DFT results

1. scheelite-type YAsO4 (I41/a): r²SCAN lattice constant a 5.005 Å, unit-cell edge length c 11.21 Å, ρ_calc 5.389 g/cm³, mean distance to the closest neighbouring atom 1.811 Å, shortest interatomic distance d_min 1.706 Å; vs experiment: a = 4.982, c = 11.207 Å (single crystal, single-crystal X-ray diffraction); YAsO4 (chernovite, I41/amd): density 4.866 g/cm³ (single crystal, calculated from X-ray cell)
2. Au1 Zr2 (I4/mmm), (100)-oriented surface, 6.6-Å-thick slab: r²SCAN average DOS within approximately ±0.2 eV of the Fermi level 1.067 states/eV per atom
3. Br3 Sb1 (C2/m), nanosheet, 2-layer-thick film: HSE electron affinity χ 4.1 eV
4. O4 Ti1 Zr1 (I-4m2), (100)-oriented surface, 5.9-Å-thick slab: PET-MAD-S 1.6 (machine-learned potential) surface energy γ 0.9 J/m²